Computed values

formula	space group	system	theory	volume [Å3/atom]	observed
GaKO2	P-3m1, No. 164	-	DFT-PBEsol	12.2	GaKO2 (Pbca): volume 15.07 Å³/atom (diffraction)
Pt2RhSc	P4/mmm, No. 123	-	revTPSS	15.2	-
Ag2FePd3	P4/mmm, No. 123	-	BLYP	16.8	-
As2Ga2In5P5	R3m, No. 160	-	DFT-HSE06	24.9	-
MgO2Zn	P4/mmm, No. 123	-3% strain applied along the [110] axis	optB88-vdW	9.7	-
MgY2Al	Immm	-	HSEsol	24.3	-
PtTe5	Cmmm, No. 65	at p = 4.5 GPa	rVV10	28.4	-
PdPtTi6	Pm-3, No. 200	(110)-plane biaxial strain: +0.75%	EAM (force field)	17.4	-